First-principles data

| compound | symmetry | system | theory | remark | result | experiment |
|---|---|---|---|---|---|---|
| Co4N | Pm-3m | on the lattice of Mn4N | PET-OMat-S (machine-learned potential) | - | GH 93.73 GPa; E_VRH 242.2 GPa; elastic constant C11 355.2 GPa; elastic constant C12 113.4 GPa; elastic constant C44 79.00 GPa; Poisson's ratio (Voigt–Reuss–Hill average) 0.292 | - |
| tetragonal SnFCl | P4/nmm, No. 129 | - | PBE | - | lowest zone-center optical phonon frequency (negative if imaginary) -72.97 cm^-1 | - |
| tetragonal ordered Zr0.5Hf0.5O2 | P-4m2, No. 115 | +3.6% axial strain along [110] at fixed cross-section | PBE | - | strain-induced change in total energy 18.91 meV atom⁻¹; uniaxial stress (tension positive) 14.89 GPa | - |
| tetragonal ordered ZnSe0.8Te0.2 | I-4m2, No. 119 | sheared by +3% between the [110] and [001] axes | AM05 | - | average electron effective mass 0.09 m_e | - |
| SiO2 | C2 | +2.4% shear strain between [100] and [010] | PBE0@PBE | - | calculated smallest direct gap 8.306 eV | unstrained SiO2 (P42/mnm): optical gap 8.75 eV (single crystal, 290 K, optical absorption threshold) |
| Zr3ScN | Cmcm | - | PET-OMat-S (machine-learned potential) | - | lowest zone-center optical phonon frequency (negative if imaginary) 88.54 cm^-1 | - |
| Pt4SiGe3 | Pm | - | optB88-vdW | - | atomic volume 16.9 Å³/atom | - |
| rhombohedral Mn3TeO6 | R-3, No. 148 | (0001) biaxial strain, ε = +2% | PBE+U | not the ground state | maximum local spin moment 4.529 Bohr magnetons | - |
| monoclinic Ca2GeO4 | P21/c, No. 14 | - | HSE03 | - | calculated smallest direct gap 5.537 eV | - |
| hexagonal YAgMg | P-62m, No. 189 | same cell size and shape as YAgGe | PET-MAD-S 1.6 (machine-learned potential) | - | K0 84 GPa | - |
| tetragonal In3P2As | I-4m2, No. 119 | - | PBE | - | atomic volume 27.7 Å³/atom | - |
| TaS2 | - | sheet, +4% biaxial strain in its plane | PBEsol | - | E_vac − EF 6.09 eV | - |
| orthorhombic SnSi2O6 | C222, No. 21 | - | PBE | - | calculated smallest direct gap 3.204 eV | - |
| hexagonal TiSiC2 | P63mc, No. 186 | - | PBEsol | - | average electron effective mass 0.65 m_e | - |
| orthorhombic NiSi | Pmmn, No. 59 | - | LDA | - | density of states at the Fermi level 0.266 states/eV per atom; mean Fermi velocity ⟨vF⟩ 5.828 10⁵ m/s | - |
| tetragonal Mn2Ni | I4/mmm, No. 139 | - | WC | not the ground state | calculated band-gap energy 0.00 eV | - |
| trigonal Cd3P2 | P-3m1, No. 164 | - | PBEsol | - | lowest zone-center optical phonon frequency (negative if imaginary) 70.13 cm^-1 | - |
| tetragonal RuCoNiSi6 | I4mm, No. 107 | - | PBE | - | unit-cell parameter a 3.818 Å; unit cell dimension c 16.95 Å; density 5.202 g/cm^3; mean nearest-neighbor separation 2.343 Å | - |
| SnMoSe4 | P-3m1 | - | LDA | - | electronic DOS in a window of about ±0.4 eV centered on the Fermi energy 0.311 states/eV per atom | - |
| wurtzite Si0.5Ge0.5 | P63mc, No. 186 | - | PET-OMAD-S (machine-learned potential) | - | atomic volume 21.2 Å³/atom | - |
| B2 CoGa | Pm-3m | -1.6% uniaxial strain along [111] | revPBE+SOC | - | electronic DOS in a window of about ±0.2 eV centered on the Fermi energy 0.599 states/eV per atom; mean Fermi velocity ⟨vF⟩ 2.560 10⁵ m/s | - |
| CoFe | Pmm2 | - | PBEsol | - | first-shell Co bond distance (max.) 2.434 Å | - |
| tetragonal La3YO4Cl4 | I4mm, No. 107 | - | PBE | - | average electron effective mass 0.93 m_e | - |
| tetragonal LaYTi2O6 | P4/mmm, No. 123 | - | PBE | - | density 5.782 g/cm^3; mean nearest-neighbor separation 2.120 Å; unit-cell parameter a 5.550 Å; unit cell dimension c 3.912 Å; average of the 6 shortest interatomic distances from the Ti site 1.960 Å | - |
| cubic CaHfFe4 | F-43m, No. 216 | - | MACE-MPA-0 (machine-learned potential) | - | atomic volume 15.2 Å³/atom | - |
| HfSe2 | - | sheet | PBE | - | calculated band-gap energy 0.68 eV | - |
| rhombohedral RbLaS2 | R-3m, No. 166 | uniaxial [0001] strain of -0.8% | PBE | - | calculated smallest direct gap 2.824 eV | - |
| tetragonal ordered Ta0.5Nb0.5Co3 | P4/mmm, No. 123 | under biaxial strain of +2.4% in the (100) plane, other dimensions fixed | PBE | - | mean nearest-neighbor separation 2.598 Å; minimum first-shell coordination distance d_min of Ta 2.599 Å; first-shell Ta bond distance (max.) 2.629 Å | - |
| ScAlO3 | Pm-3m | - | PW91 | - | average electron effective mass 0.63 m_e | - |
| WC-type MoN | P-6m2 | - | PBE | - | electronic DOS in a window of about ±0.2 eV centered on the Fermi energy 0.560 states/eV per atom; mean Fermi velocity ⟨vF⟩ 6.115 10⁵ m/s | - |
| hexagonal In2SbCl | P-6m2, No. 187 | - | rev-vdW-DF2 | - | enthalpy of formation -0.28 eV atom⁻¹ | - |
| trigonal SbB2N3 | P3m1, No. 156 | - | rev-vdW-DF2 | - | density 4.617 g/cm^3; mean nearest-neighbor separation 1.769 Å; unit-cell parameter a 2.736 Å; unit cell dimension c 20.57 Å; d_avg (Sb site to first-shell neighbours) 2.201 Å | - |